Within r2SCAN+D3(BJ), monoclinic Mo₄SSe₇ [Pm] (-2% uniaxial strain along [100]) is found to have a cell volume per atom of 19.9 Å3/atom.

simple cubic Bi was studied in SCAN, where its cell volume per atom equals 33.6 Å3/atom. Experiment gives Bi (R-3m) a volume of 34.99 Å³/atom (4 K, diffraction).

Within SevenNet-0 (machine-learned potential), monoclinic Ta₃LaO₉ [C2/m] (+2% uniaxial strain along [010]) is found to have a cell volume per atom of 14.5 Å3/atom. When unstrained Ta3LaO9 (Pnma) is measured, the volume is 12.11 Å³/atom (diffraction).

Na3Cu5O4 [Cm] (-1.6% biaxial strain in the (001) plane) was studied in GGA-PBE, where its cell volume per atom equals 14.2 Å3/atom.

Within GGA-PBE, rhombohedral GaCuAg [R3m] is found to have a cell volume per atom of 15.6 Å3/atom.

tetragonal ZrS₂ [P4₂/nmc] was studied in SevenNet-l3i5 (machine-learned potential), where its cell volume per atom equals 21.4 Å3/atom.

trigonal AlGaAs₂ [P3m1] was studied in PET-OMat-S (machine-learned potential), where its cell volume per atom equals 23.7 Å3/atom.

tetragonal TaK₂SbO₆ [P4/mmm] (at 10 GPa) was studied in GGA-PBE, where its cell volume per atom equals 12.3 Å3/atom.

Within LDA, tetragonal Sb₂POI [P4/nmm] is found to have a cell volume per atom of 25.0 Å3/atom.

Within LDA, ZnSn3O4 [P4mm] (at 0.5 GPa) is found to have a cell volume per atom of 16.1 Å3/atom.

W4S5Te3 [P3m1] was studied in vdW-DF-cx, where its cell volume per atom equals 20.2 Å3/atom.

Pb2ZrTiO6 [P4mm] was studied in r²SCAN, where its cell volume per atom equals 13.8 Å3/atom.